Simulation summary

## Ge3 N8 Si3 (Pm, no. 6), -1.5% biaxial strain in the (100) plane
SevenNet-l3i5 (machine-learned potential) results
volume: 11.4 Å³ per atom

## L12 PdCo3
PBEsol results
volume: 11.6 Å³ per atom

## Y2ScInN4 (Cm), +2% biaxial strain in the (001) plane
PET-OMAD-S (machine-learned potential) results
volume: 13.4 Å³ per atom

## Mo1 O6 Sr2 Zn1 (Fm-3m, no. 225), at 4.5 GPa
PBE results
volume: 12.5 Å³ per atom
expt.: Mo1 O6 Sr2 Zn1 (I4/m) at ambient pressure: volume = 12.46 Å³/atom (diffraction)